Simulation summary

Within r2SCAN+rVV10, Ca2Y2HfSi3O13 (P-1) is found to have a calculated energy band gap of 5.69 eV.

Within GW (G0W0@r2SCAN), ferroelectric KH2PO4 is found to have a calculated energy band gap of 9.29 eV. Experimentally, KH2PO4 (tetragonal paraelectric, I-42d) has a band gap of 7.6 eV.

Within r²SCAN, YbBe2N2 (I4/mcm) is found to have a calculated energy band gap of 0.00 eV.

TlCu7Pd24S14 (Cm) was studied in HSE, where its calculated energy band gap equals 0.00 eV.

HgCdBe2Te4 (I-4) was studied in r2SCAN+rVV10, where its calculated energy band gap equals 1.55 eV.

SrV2O6 (Pbcn) was studied in r²SCAN, where its calculated energy band gap equals 2.35 eV.

Within r²SCAN, BaRuO3 (P6_3/mmc) is found to have a calculated energy band gap of 0.28 eV.

LiAg16Hg6RuSi8O32 (P1) was studied in HSE, where its calculated energy band gap equals 1.55 eV.

Nb2S3 (Pnma) was studied in r²SCAN, where its calculated energy band gap equals 0.00 eV.

GaSnO2 (R-3m) was studied in r²SCAN, where its calculated energy band gap equals 0.00 eV.

Mg3ZnIn8S16 (P-4m2) was studied in an optimally tuned hybrid with spin-orbit coupling, where its calculated energy band gap equals 3.06 eV.

Tm4Y3P3S6 (P31m) was studied in HSE (remark: 4f levels left out), where its calculated energy band gap equals 1.09 eV.